formula & symmetry & case & theory & remark & result & experimental value \\
\hline
VPt3Zn2 & P4/mmm, no. 123 & - & DFT-HSE06 & doubtful: it includes the strain energy of another functional's geometry & formation energy per atom -0.68 eV/atom & - \\
(100)-oriented Rb2RuCl4Br2 surface & I4/mmm, no. 139 & 7.1 Å thick film & DFT-HSE06 & - & IP 7.03 eV & - \\
Hf3GaC & Cmcm, no. 63 & - & DFT-PBEsol & - & cell length a 3.339 Å; b 11.26 Å; c 8.840 Å & - \\
Co3Ni & R-3m & - & SevenNet-l3i5 (machine-learned potential) & - & modulus of rigidity (Hill average) 84.50 GPa; Hill Young's modulus E_H 216.8 GPa; stiffness matrix element C11 335.3 GPa; stiffness matrix element C12 125.0 GPa; stiffness matrix element C13 67.37 GPa; stiffness matrix element C33 312.4 GPa & - \\
Mg3Sc4Hf & P4/mmm & (110) surface, 9.1 Å film & DFT-r2SCAN & - & average nearest-neighbor distance 3.067 Å; slab thickness between the outermost nuclei 6.849 Å; shortest interatomic distance 2.933 Å & - \\
Nb5Te4 & I4/m, no. 87 & - & HSE12s & - & volume per atom 21.5 Å^3/atom & volume 21.63 Å³/atom (diffraction) \\
ordered SnS1.5Te0.5 & P3m1, no. 156 & antimony dopant on a tellurium site, 1 of 4 replaced & rev-vdW-DF2 & - & D(E) averaged from about 0.4 eV below to about 0.4 eV above E_F 0.328 states/eV per atom & - \\
(100)-oriented CrB-type VB surface & - & 6.0 Å thick film & SCAN+rVV10 & doubtful: it includes the strain energy of another functional's geometry & surface energy γ 4.85 J/m^2 & - \\
Pt2CuGa & I4/mmm, no. 139 & - & DFT-PBEsol & - & D(E) averaged from about 0.4 eV below to about 0.4 eV above E_F 0.266 states/eV per atom & - \\
TaRh & P4/nmm & (001) surface, 17.9 Å film & DFT-HSE06 & doubtful: it includes the strain energy of another functional's geometry & surface energy γ 3.03 J/m^2 & - \\
EuHBr & P4/nmm, no. 129 & - & DFT-r2SCAN & - & modulus of rigidity (Hill average) 23.77 GPa; Hill Young's modulus E_H 58.95 GPa; stiffness matrix element C11 76.64 GPa; stiffness matrix element C12 24.35 GPa & - \\
Cu2GeSeTe2 & Imm2, no. 44 & - & PET-OMat-S (machine-learned potential) & - & volume per atom 25.7 Å^3/atom & - \\
Ba3ZrCr2O9 & P-3m1 & - & PBEsol+DMFT & - & max. long-lived d moment (PM state) 1.877 μ_B; highest instantaneous on-site magnetic moment of the d electrons 2.345 μ_B & - \\
Nb2GaC & R3m, no. 160 & neutral niobium-site vacancy (site 1 of 2), calculated in a cell of 28 atoms & DFT-PBEsol & - & D(E) averaged from about 0.4 eV below to about 0.4 eV above E_F 0.369 states/eV per atom & - \\
ScRh4Ga3 & Pmmm, no. 47 & neutral rhodium-site vacancy (next to 4 Ga and 4 Sc), calculated in a cell of 32 atoms & DFT-HSE06 & - & D(E) averaged from about 0.4 eV below to about 0.4 eV above E_F 0.270 states/eV per atom & - \\
M'-YTaO4 & - & nitrogen dopant on an oxygen site (3-fold site), x_N = 12.5% & TPSS & - & total magnetic moment per cell 1 μ_B; largest single-site spin moment (m_max) 0.516 μ_B & - \\
Rh4Cu & R-3m, no. 166 & - & PET-OMAD-S (machine-learned potential) & - & formation energy per atom 0.03 eV/atom & - \\
RhPt8Al2 & C2/m, no. 12 & - & r2SCAN+SOC & - & D(E) averaged from about 0.4 eV below to about 0.4 eV above E_F 0.773 states/eV per atom & - \\
ordered Sn0.125Ge0.875Se & Pm, no. 6 & neutral germanium-site vacancy (site 1 of 7), vs. pure elements, 32 atoms/cell & DFT (LDA) & doubtful: the cells may differ in a second way, such as a distortion that only some of them made, so their differences needn't come from the stated change & ΔE_f 1.13 eV & - \\
BaLaRu2Ge2 & P4mm & - & LAK & - & D(E) averaged from about 0.4 eV below to about 0.4 eV above E_F 0.598 states/eV per atom & - \\
α-MoB2 & - & gadolinium dopant on a molybdenum site, 1 of 8 replaced & rMS-RPBEl & - & D(E) averaged from about 0.4 eV below to about 0.4 eV above E_F 0.439 states/eV per atom; spin polarization near the Fermi level -0.80 %; total magnetic moment per cell 6.373 μ_B; largest single-site spin moment (m_max) 6.718 μ_B & - \\
HfFeIrGa & F-43m, no. 216 & - & PET-OMat-S (machine-learned potential) & - & polycrystalline longitudinal sound velocity 4.702 km s⁻¹; polycrystalline transverse sound velocity 2.511 km s⁻¹; elastic-constant Debye temperature T_D 340.0 K & - \\
NbS2 & P-6m2, no. 187 & - & r2SCAN+D3(BJ) & - & formation energy per atom -1.28 eV/atom & NbS2 (phase not stated): formation enthalpy -356 kJ/mol (298.15 K) \\
D019 Ti3In & P63/mmc & Mn substituting for In, 1 in 6 & DFT-PBEsol & - & spin polarization near the Fermi level 5.20 %; total magnetic moment per cell 3.191 μ_B; largest single-site spin moment (m_max) 2.868 μ_B & - \\
YFeF6 & - & nanosheet & HSE12 & - & IP 11.08 eV & - \\
ordered In0.75Ga0.25Se0.5S0.5 & Cm, no. 8 & neutral indium-site vacancy (next to 1 In, 2 S and 1 Se), calculated in a cell of 24 atoms & HSE06+D3(BJ) & - & calculated largest gap near E_F 1.075 eV; calculated E_gap (HOMO-LUMO) 0.000 eV & - \\
In5GaP2Sb4 & Pmm2 & neutral Ga interstitial, 24-atom cell & DFT-r2SCAN & - & maximum atomic displacement in the host lattice 0.182 Å & - \\
(010)-oriented Au2Ag6Sb surface & Immm, no. 71 & 8.7 Å thick film & HISS & - & calculated energy gap 0.00 eV & - \\
LuScS2Br2 & Pmm2, no. 25 & - & rVV10 & - & formation energy per atom -2.10 eV/atom & - \\
IrCuAl2 & Fm-3m & - & DFT-r2SCAN & - & cell length a 5.972 Å & - \\
Mo2SSe3 & Pmc21 & sheet, 1 layer & DFT-r2SCAN & doubtful & electron affinity (EA) 4.11 eV & - \\
(110)-oriented LiTiFePt surface & F-43m, no. 216 & 6.2 Å thick film & r2SCAN+rVV10 & doubtful & D(E) averaged from about 0.2 eV below to about 0.2 eV above E_F 0.698 states/eV per atom; spin polarization near the Fermi level -50.06 %; largest single-site spin moment (m_max) 2.825 μ_B & - \\